Computed values

When AuTe2I (Pmma) (uniaxial strain ∥ [001]: +1%) is calculated with r²SCAN, the longest distance from Au to its first shell of neighbours is 2.714 Å and the mean transverse strain is -0.359 %.
When β-Ti is calculated with LDA, the volume is 15.9 Å³ per atom. Experimentally, Ti (Im-3m) has a volume of 17.68 Å³/atom (298 K, diffraction).
We ran MACE-MPA-0 (machine-learned potential) on the Mn-Co-Pd compound MnCoPd (I4mm) (remark: doubtful: it relaxed to a cell whose proportions differ from the given one's by over 8%) and found that its elastic constant C44 is 94.88 GPa, its Poisson's ratio (Hill average) is 0.331, its longitudinal speed of sound in a polycrystal is 4.644 km/s, its transverse speed of sound in a polycrystal is 2.334 km/s and its elastic Debye temperature is 327.9 K.
We ran SCAN on the V-Rh-Sn compound VRh2Sn (I4/mmm) (under biaxial strain of +1% in the (001) plane) and found that its volume is 15.1 Å³ per atom. When unstrained VRh2Sn (I4/mmm) is measured, the volume is 15.04 Å³/atom (diffraction).
When yttrium scandium indium nitride (YSc2In2N5) (R3m) is calculated with MACE-MPA-0 (machine-learned potential), the formation energy is -0.98 eV per atom.
We ran GGA-PBEsol on BaTeSe (Fmmm) and found that its longest distance from Te to its first shell of neighbours is 2.758 Å.
When monoclinic WO3 (P2_1/c) is calculated with PET-OMAD-S (machine-learned potential), the volume is 13.7 Å³ per atom. As measured, WO3 (P21/c) has a volume of 13.22 Å³/atom (diffraction).
When Ga2GeSiO7 (Cm) is calculated with AM05 (remark: doubtful), the hole mass (harmonic mean over directions) is 2.083 m_e.
When zincblende CdS (F-43m) (uniaxial strain ∥ [111]: +2%) is calculated with PBE+D3(BJ), the volume is 25.3 Å³ per atom. Measurements on unstrained CdS (F-43m) find a volume of 24.81 Å³/atom (diffraction).
We ran LDA on NbTaAl2Sr4O12 (I4/mmm) and found that its calculated band gap is 0.67 eV.
We ran MACE-MPA-0 (machine-learned potential) on InGa4P5 (I-4) and found that its shear modulus (Hill average) is 40.56 GPa, its Young's modulus (Hill average) is 103.7 GPa, its elastic constant C11 is 125.0 GPa, its elastic constant C12 is 50.74 GPa, its elastic constant C13 is 57.12 GPa and its elastic constant C33 is 122.0 GPa.
When the Ni-Ag compound NiAg (R-3m) is calculated with revPBE (remark: doubtful: it includes the strain energy of another functional's geometry), the energy relative to the Cmmm structure is -45.07 meV/atom.